Simulation summary

| formula | symmetry | case | experimental value | theory | remark | result |
|---|---|---|---|---|---|---|
| ScTaPd6 | P4/mmm | uniaxially strained by -3% along [110] | - | GGA-PBEsol | - | volume per atom 14.9 Å³/atom |
| Sr2HfRuO6 | P4/mmm | - | - | r2SCAN meta-GGA | - | formation energy from the elements -2.81 eV per atom |
| ordered In0.25Ga0.75Te0.5Se0.5 | P3m1 | ε_biax = -2.4% in the (0001) plane | - | SevenNet-0+D3(BJ) (machine-learned potential) | without LO-TO splitting | maximum zone-center phonon frequency (no LO-TO splitting) 275 cm^-1 |
| P4S5 | P21/m | - | volume 23.20 Å³/atom (diffraction) | rev-vdW-DF2 | - | volume per atom 22.5 Å³/atom |